Simulation summary

With SevenNet-0 (machine-learned potential), we obtain for Mg₂ZrVN₄ (#10) a cell volume per atom of 11 A^3/atom.

With r2SCAN meta-GGA, we obtain for LuIrAl (#189) ((0001) biaxial strain, ε = -1.2%) (remark: without LO-TO splitting) a highest optical phonon frequency at Γ of 329 cm^-1.

With r2SCAN+rVV10, we obtain for Sc₃Cu₄ (#139) (remark: doubtful: it includes the strain energy of another functional's geometry) a formation enthalpy of -0.2 eV atom⁻¹.

With N12, we obtain for SnSi3S8 (C2) (remark: doubtful) a harmonic mean of the directional hole effective masses of 1.801 mₑ.

With r2SCAN+rVV10, we obtain for Zn2STe (I-42d) a cell volume per atom of 23 A^3/atom.

Calculations on MoIr₂ (#191) with DFT (PBEsol) yield a formation enthalpy of -0.1 eV atom⁻¹.

With HSE06 hybrid DFT, we obtain for Fe₃Co₆Ni₂Pd₄ (#1) (remark: doubtful: it includes the strain energy of another functional's geometry) an E_rel (reference: Cm ordering, 67% unlike pairs) of -7.679 meV/atom.

Calculations on AuIn2SnBi (P3m1) with r2SCAN meta-GGA yield a cell volume per atom of 27 A^3/atom.

Calculations on Y₂ScAlO₆ (#148) (+0.8% uniaxial deformation along [0001]) with DFT (PBEsol) yield an E(ε) − E(0) of 0.408 meV/atom and a uniaxial tensile stress (negative in compression) of 1.780 GPa.

With DFT (PBEsol), we obtain for SrPdZnAs₂ (#119) a cell volume per atom of 20 A^3/atom.

With MACE-MPA-0 (machine-learned potential), we obtain for V₅MnOs₄ (#123) (remark: without LO-TO splitting) a highest optical phonon frequency at Γ of 293 cm^-1.

Calculations on MnFe₄ (#12) ((001) biaxial strain, ε = +2.4%) with MACE-MPA-0 (machine-learned potential) yield an E(ε) − E(0) of 12.35 meV/atom and an avg. in-plane stress (+ = tension) of 7.019 GPa.

With EAM (force field), we obtain for Ti₅Co₆Cu (#71) (remark: doubtful: it relaxed to a cell whose proportions differ from the given one's by over 8%) a lowest ω_opt(Γ) (< 0 if imaginary) of 100.0 cm^-1.

With r2SCAN meta-GGA, we obtain for ordered Sr₂Ir₂GaSn₀.₅Ge₀.₅ (#107) a cell volume per atom of 24 A^3/atom.

With r2SCAN meta-GGA, we obtain for HfAg (P4/nmm) (+2.25% shear strain between [100] and [001]) an average nearest-neighbor distance of 2.852 Å, a shortest Ag–neighbor distance in the first coordination shell of 2.827 Å and a maximum distance from Ag to its first-shell neighbors of 3.465 Å.

Calculations on ScZrNO₂ (#74) with r2SCAN meta-GGA yield a strong-absorption onset (α = 10 μm⁻¹) of 2.638 eV, a power reflection coefficient at 589 nm of 23.44 %, an optical constant n at 589 nm of 2.870, an extinction coefficient k at 589 nm of 0.135, an optical constant n at 193 nm of 2.112 and an extinction coefficient k at 193 nm of 1.220.

With DFT (PBEsol), we obtain for ordered Hg₀.₅Zn₀.₅S₀.₇₅Te₀.₂₅ (#160) ((112̄0) biaxial strain, ε = +0.5%) a cell volume per atom of 24 A^3/atom.

Calculations on Rb₃SbF₆ (#146) with HSE06 hybrid DFT yield a computed direct band gap of 5.711 eV.

Calculations on La2Au3AlSn4 (P-4m2) with PET-OMAD-S (machine-learned potential) (remark: without LO-TO splitting) yield a highest optical phonon frequency at Γ of 248 cm^-1.

Calculations on xenon (Xe) (#229) (pressure: 1.5 GPa) with DSH yield a computed direct band gap of 9.625 eV. Experiment gives Xe (Fm-3m) at ambient pressure a band gap of 9.3 eV (6 K, Wannier fit to the exciton series in reflectivity).

With HISS, we obtain for Mn₂CSb (#194) (remark: doubtful: it relaxed to a cell whose proportions differ from the given one's by over 8%) a cell volume per atom of 17 A^3/atom.

With HSE06 hybrid DFT, we obtain for Sr₄Sn₃O₁₀ (#139) a computed band gap of 3.6 eV.

With PBEsol+DMFT, we obtain for Cr₃FeAl₄ (#123) (remark: not the ground state) a largest persistent d-electron local moment in the paramagnet of 2.781 Bohr magnetons and a largest instantaneous d-shell moment m_inst of 3.177 Bohr magnetons.

With r2SCAN meta-GGA, we obtain for Cr2Rh3 (I4/mmm) (+6.75% shear strain between [110] and [001]) a DOS within ~0.2 eV of E_F of 0.936 states/eV per atom, an E(ε) − E(0) of 30.27 meV/atom and a σ_shear of 10.84 GPa.

Calculations on PbSnZn₂Te₄ (#12) with BLYP yield a DOS within ~0.2 eV of E_F of 0.229 states/eV per atom.

Calculations on C22H14N2 (P21/c) (at 6 GPa) with r2SCAN+D3(BJ)-ATM yield a cell volume per atom of 7 A^3/atom. As measured, C22H14N2 (P21/c) at ambient pressure has a volume of 9.59 Å³/atom (293 K, diffraction).

Calculations on ScNi₂ (#227) (+1% uniaxial deformation along [001]) with r2SCAN-L yield a DOS within ~0.2 eV of E_F of 0.728 states/eV per atom.

Calculations on ZrNb₂ReS₈ (#156) (+2.25% shear deformation between [11̄00] and [112̄0]) with vdW-DF2 yield a DOS within ~0.4 eV of E_F of 0.598 states/eV per atom.

With rev-vdW-DF2, we obtain for PtTeSe₄ (#12) (remark: doubtful: it includes the strain energy of another functional's geometry) a formation enthalpy of -0.1 eV atom⁻¹.

Calculations on ordered SnVS₀.₅Se₃.₅ (#156) (cell parameters taken from Ti₂V₂SSe₇) with r2SCAN+D3(BJ) yield a DOS within ~0.4 eV of E_F of 0.405 states/eV per atom, a spin polarization ratio near the Fermi energy of 10.56 % and a highest spin moment of any atom of 1.202 Bohr magnetons.

With r2SCANh, we obtain for Li2CdSnS4 (I-42m) a cell volume per atom of 23 A^3/atom. As measured, Li2CdSnS4 (Pmn21) has a volume of 22.48 Å³/atom (296 K, diffraction).

With DFT-LDA, we obtain for Ru₄Ni (#71) a computed band gap of 0.0 eV.